{"formula": "KBrF4", "sg": "I4/mcm", "case": "O substituting for F, 1 in 16", "xc": "HSE06", "computed largest gap near EF [eV]": 2.721, "computed E_gap (HOMO-LUMO) [eV]": 2.483, "total spin moment ms of the cell [μ_B]": 1, "maximum local spin moment [μ_B]": 0.469}
{"formula": "LaPO₄ (lanthanum phosphate)", "sg": "#180", "xc": "DD-r2SCANH", "computed largest gap near EF [eV]": 9.084, "computed E_gap (HOMO-LUMO) [eV]": 9.084, "experimental value": "LaPO4 (P21/c): band gap = 8.7 eV"}
{"formula": "Cu₂SiS₃", "sg": "#36", "case": "palladium incorporated on the copper sublattice, 1 in 12", "xc": "HSE06", "computed largest gap near EF [eV]": 1.246, "computed E_gap (HOMO-LUMO) [eV]": 1.246, "total spin moment ms of the cell [μ_B]": 1, "maximum local spin moment [μ_B]": 0.532, "experimental value": "undoped Cu2SiS3 (Cc): band gap = 2.56 eV (powder)"}
{"formula": "KNaGeO₃", "sg": "#33", "xc": "PBE0", "computed largest gap near EF [eV]": 5.755, "computed E_gap (HOMO-LUMO) [eV]": 5.755}
{"formula": "hexagonal gadolinium oxide", "case": "niobium incorporated on the gadolinium sublattice, 1 in 12", "xc": "PBEsol", "remark": "doubtful", "computed largest gap near EF [eV]": 2.673, "computed E_gap (HOMO-LUMO) [eV]": 0.203, "experimental value": "undoped Gd2O3 (Ia-3): band gap = 5.4 eV (at an unstated temperature)"}
{"formula": "Rb₂KRhCl₆", "sg": "#164", "xc": "HSE06", "computed largest gap near EF [eV]": 3.637, "computed E_gap (HOMO-LUMO) [eV]": 3.637}
{"formula": "CaMn₂NAs", "sg": "#63", "xc": "PBE0", "computed largest gap near EF [eV]": 2.131, "computed E_gap (HOMO-LUMO) [eV]": 2.131, "maximum local spin moment [μ_B]": 3.616}
{"formula": "Tl₃CO₃F", "sg": "#176", "case": "mercury incorporated on the thallium sublattice, 1 in 12", "xc": "DD-r2SCANH", "computed largest gap near EF [eV]": 2.356, "computed E_gap (HOMO-LUMO) [eV]": 0.000}
{"formula": "wurtzite-stannite Cu₂CdSiS₄", "case": "palladium incorporated on the cadmium sublattice, 1 in 4", "xc": "PBEsol", "computed largest gap near EF [eV]": 1.048, "computed E_gap (HOMO-LUMO) [eV]": 0.000, "experimental value": "undoped Cu2CdSiS4 (wurtz-stannite, Pmn21): band gap = 2.45 eV (300 K, indirect)"}
{"formula": "CaGeO₃ (calcium metagermanate)", "sg": "#15", "case": "neutral calcium self-interstitial, 40-atom cell", "xc": "B3PW91", "computed largest gap near EF [eV]": 4.212, "computed E_gap (HOMO-LUMO) [eV]": 4.212}
{"formula": "Ba₂In₂O₅ (barium indate)", "sg": "#25", "xc": "HSE06", "computed largest gap near EF [eV]": 1.778, "computed E_gap (HOMO-LUMO) [eV]": 1.778, "experimental value": "Ba2In2O5 (Ima2): optical gap = 2.94 eV (at an unstated temperature, by diffuse reflectance spectroscopy, on a polycrystal)"}
{"formula": "In₆PAs₅", "sg": "#146", "case": "oxygen incorporated on the arsenic sublattice (site 2 of 3), 1 in 20", "xc": "r2SCAN", "computed largest gap near EF [eV]": 0.217, "computed E_gap (HOMO-LUMO) [eV]": 0.000}